First-principles data

When NiLaO2 (P4/mmm) is calculated with optB88-vdW, the Ni spin magnetic moment m_s is 0.65 Bohr magnetons. We ran HSEsol on nickel orthotellurate (R3) and found that its Ni spin magnetic moment m_s is 1.70 Bohr magnetons. In the lab, Ni3TeO6 (R3) shows an ordered moment of 1.93 μB (for Ni, 1.5 K, neutron powder diffraction). When L12 trinickel aluminide is calculated with OFR2, the Ni spin magnetic moment m_s is 0.31 Bohr magnetons. Measurements on Ni3Al (Pm-3m) find an ordered moment of 0.075 μB (cubic Cu3Au type (L1_2), for Ni, magnetisation). When Ni12LaB6 (Cmc2_1) is calculated with PBE, the Ni spin magnetic moment m_s is 0.00 Bohr magnetons.